DFT results

We ran r2SCAN meta-GGA on SrMgZnN₂ in I4mm, tetragonal and found that its V/N is 16.2 Å^3/atom. We ran HSE03 on ScO₂ (scandium dioxide) in P1̄, triclinic and found that its V/N is 11.0 Å^3/atom. We ran r2SCAN meta-GGA on ZrTiSi in P6̄2m, hexagonal and found that its V/N is 17.6 Å^3/atom. When ordered Sn₀.₂₅Si₀.₇₅O₂ in C2/m, monoclinic is calculated with DFT-LDA, the V/N is 8.7 Å^3/atom. In experiments on CdO (Fm-3m), the volume is 12.95 Å³/atom (diffraction). We ran MACE-MPA-0 (machine-learned potential) on CdO (cadmium monoxide) in R3m, rhombohedral and found that its V/N is 17.1 Å^3/atom. We ran HSE06 hybrid DFT on ordered Al₀.₄In₀.₂Ga₀.₄As in Cm, monoclinic (-1.2% biaxial strain in the (010) plane) and found that its V/N is 23.5 Å^3/atom. When ordered Sc₀.₆Al₀.₄N in R3̄m, rhombohedral is calculated with CHGNet 0.3.0+D3(BJ) (machine-learned potential), the V/N is 9.9 Å^3/atom. When GaB2N2P in I-4m2 (-0.5% biaxial strain in the (110) plane) is calculated with SevenNet-0 (machine-learned potential) (remark: doubtful: it relaxed to a cell whose proportions differ from the given one's by over 8%), the V/N is 9.5 Å^3/atom. We ran TM on CaYPd₄Ga₂ in P6̄m2, hexagonal and found that its V/N is 18.6 Å^3/atom. We ran HSE06 hybrid DFT on LaMoO₄ in C2/c, monoclinic and found that its V/N is 13.7 Å^3/atom. Experimentally, Nb3Rh (Pm-3n) has a volume of 16.73 Å³/atom (diffraction). We ran SevenNet-0 (machine-learned potential) on A15 Nb₃Rh and found that its V/N is 17.4 Å^3/atom. When AgAuSe2 in C2/m is calculated with DFT (PBEsol), the V/N is 21.8 Å^3/atom. We ran r2SCAN meta-GGA on HfWAu8 in Cmmm and found that its V/N is 17.6 Å^3/atom. In the lab, WN2 (R-3m) shows a volume of 13.18 Å³/atom (diffraction). When WN2 in P6422 is calculated with optB88-vdW, the V/N is 21.2 Å^3/atom. When Zn3SSe2 in Immm is calculated with BEEF-vdW, the V/N is 18.9 Å^3/atom. When ordered CaRu₂GeAs₀.₅P₀.₅ in Amm2, orthorhombic is calculated with DFT (PBEsol), the V/N is 17.1 Å^3/atom. We ran DFT-LDA on beta1-Cu₃Al (-1% biaxial strain in the (111) plane) and found that its V/N is 11.3 Å^3/atom. We ran r2SCAN+rVV10 on CaNbB₄ in P6/mmm, hexagonal and found that its V/N is 10.4 Å^3/atom. We ran AM05 on SrSn₂TeS₂ in C2, monoclinic and found that its V/N is 27.8 Å^3/atom. We ran r2SCAN+D3(BJ)-ATM on Ga₄B₃Sb₇ in R3m, rhombohedral and found that its V/N is 23.8 Å^3/atom. We ran DFT (PBEsol) on VWIrCu in Pmmm, orthorhombic and found that its V/N is 13.4 Å^3/atom. When CrRh in Pmma, orthorhombic (at 2 GPa) is calculated with DFT (PBEsol), the V/N is 12.3 Å^3/atom. When Ru3Ni2Al5 in P2/m is calculated with DFT (PBEsol), the V/N is 12.6 Å^3/atom. We ran PET-OMAD-S (machine-learned potential) on WNbAs2P2 in Cm and found that its V/N is 16.1 Å^3/atom. We ran r2SCAN meta-GGA on Au₂Ni₃Sn₂ in R3̄m, rhombohedral and found that its V/N is 15.7 Å^3/atom. When Ag₂SiS₂Te in Imm2, orthorhombic is calculated with r2SCAN meta-GGA, the V/N is 24.4 Å^3/atom. We ran MS2 on K2CdZnF6 in Fm-3m and found that its V/N is 15.1 Å^3/atom. We ran PET-OMAD-S (machine-learned potential) on Al₂SSe₂ in Cm, monoclinic and found that its V/N is 23.4 Å^3/atom. When KLi2P in R3m is calculated with PET-OMat-S+D3(BJ) (machine-learned potential), the V/N is 22.3 Å^3/atom. We ran r2SCAN meta-GGA on La₃YSb₂Se₂ in Pm, monoclinic and found that its V/N is 30.6 Å^3/atom. When ordered GaP₀.₂As₀.₄Sb₀.₄ in R3m, rhombohedral is calculated with r2SCAN meta-GGA, the V/N is 24.6 Å^3/atom. We ran SCAN on SrMgAl₂Ge₂ in P3̄m1, trigonal and found that its V/N is 21.5 Å^3/atom.